DFT results

Calculations on ordered GaP₀.₂₅As₀.₇₅ (space group Pm, monoclinic) (P = 2 GPa) with GW (G0W0@PBE) yield a computed lowest direct band-gap energy E_dir of 1.504 eV. In the lab, GaP0.25As0.75 (alloy, F-43m) shows a band gap of 1.72 eV (film, photoluminescence).

Calculations on a sheet of Sn2NBr with WC yield a computed lowest direct band-gap energy E_dir of 0.746 eV.

With B3PW91, we obtain for aluminum antimonide ((001) biaxial strain, ε = -3%) a computed lowest direct band-gap energy E_dir of 3.042 eV. In the lab, unstrained AlSb (F-43m) shows a smallest direct gap of 2.22 eV (300 K).

Calculations on a freestanding sheet of Sb₂SeTe₂ (in-plane εxx = εyy = -1.5%) with PBE+D3 yield a computed lowest direct band-gap energy E_dir of 0.920 eV.

Calculations on gallium antimonide with hybrid DFT (HSE06) yield a computed lowest direct band-gap energy E_dir of 0.283 eV. Measurements on it find a band gap of 0.7 eV (zincblende, 300 K).

With DFT (PBEsol), we obtain for Ga4P3As (space group Cm) a computed lowest direct band-gap energy E_dir of 1.325 eV.

With HSE06@PBE, we obtain for InGaSSe (space group P3m1, trigonal) ((0001) biaxial strain, ε = -1.5%) a computed lowest direct band-gap energy E_dir of 1.707 eV.

With vdW-DF-cx, we obtain for Sr2PbMgNb2O9 (space group P-3m1) (at 5 GPa) a computed lowest direct band-gap energy E_dir of 3.024 eV.

Calculations on α-Ga2O3 (space group R-3c) (at 3 GPa) with HSE06@PBE yield a computed lowest direct band-gap energy E_dir of 4.403 eV. In the lab, Ga2O3 (α (corundum), R-3c) at ambient pressure shows a smallest direct gap of 5.3 eV.

Calculations on KLaSn₂O₆ (space group P4/mmm, tetragonal) with PBE0@PBE yield a computed lowest direct band-gap energy E_dir of 4.446 eV.

With HSE06@PBE, we obtain for BaSrZrSnO₆ (space group F4̄3m, cubic) ((001) biaxial strain, ε = +1.6%) a computed lowest direct band-gap energy E_dir of 5.891 eV.

With DFT (PBEsol), we obtain for titanium dioxide (space group Fm3̄m, cubic) (at the lattice parameters of HfO₂) a computed lowest direct band-gap energy E_dir of 1.478 eV. Experimentally, unstrained TiO2 (anatase, I41/amd) has a smallest direct gap of 3.5 eV.

With B3PW91, we obtain for InAlAsSb (space group Pm, monoclinic) (ε_[100] = +1.5%, uniaxial) (remark: doubtful: the run may have ended in a false, metastable or unconverged electronic or spin state) a computed lowest direct band-gap energy E_dir of 0.305 eV.

With HSE06@PBE, we obtain for ordered In₀.₅Al₀.₅Sb (space group R3m, rhombohedral) ((0001) biaxial strain, ε = +1.5%) a computed lowest direct band-gap energy E_dir of 0.932 eV.

With HSE06@PBE, we obtain for YLuO3 (space group R-3c) a computed lowest direct band-gap energy E_dir of 5.377 eV.

Calculations on 21R-silicon carbide (space group R3m, rhombohedral) (uniaxial strain ∥ [0001]: +1.5%, transverse dimensions constant) with PBE+D3 yield a computed lowest direct band-gap energy E_dir of 3.189 eV. Experiment gives unstrained SiC (cubic, F-43m) a smallest direct gap of 6.0 eV (300 K).

With HSEsol, we obtain for NaOH (space group R3m) a computed lowest direct band-gap energy E_dir of 5.174 eV.

With PW91, we obtain for HfZr₂TiO₈ (space group C222, orthorhombic) (+3.6% (001) biaxial strain, out-of-plane dimension fixed) a computed lowest direct band-gap energy E_dir of 2.787 eV.

With PBE0@PBE, we obtain for AlB3N4 (space group C2/m) (+1% biaxial strain in the (001) plane, other dimensions held) a computed lowest direct band-gap energy E_dir of 4.857 eV.

With GW (G0W0@PBEsol), we obtain for HfGeO4 (space group Cmmm) (+3% biaxial strain in the (001) plane) a computed lowest direct band-gap energy E_dir of 3.427 eV.

Calculations on ordered ZnS₀.₅Se₀.₅ (space group R3m, rhombohedral) (P = 3 GPa) with PBE+D3(BJ) yield a computed lowest direct band-gap energy E_dir of 1.503 eV.

Calculations on wurtzite cadmium telluride (ε_[0001] = -0.5%, uniaxial) with GLLB-SC yield a computed lowest direct band-gap energy E_dir of 1.294 eV. In experiments on CdTe (P63mc), the band gap is 1.47 eV (film, UV-Vis absorption).

Calculations on HfZr3O8 (space group Amm2) (+0.5% biaxial strain in the (010) plane) with HSE06@PBE yield a computed lowest direct band-gap energy E_dir of 6.244 eV.

Calculations on Ta2O5 (space group Cmmm) with hybrid DFT (HSE06) yield a computed lowest direct band-gap energy E_dir of 4.227 eV. When Ta2O5 (Amm2) is measured, the band gap is 4.0 eV (powder, diffuse reflectance).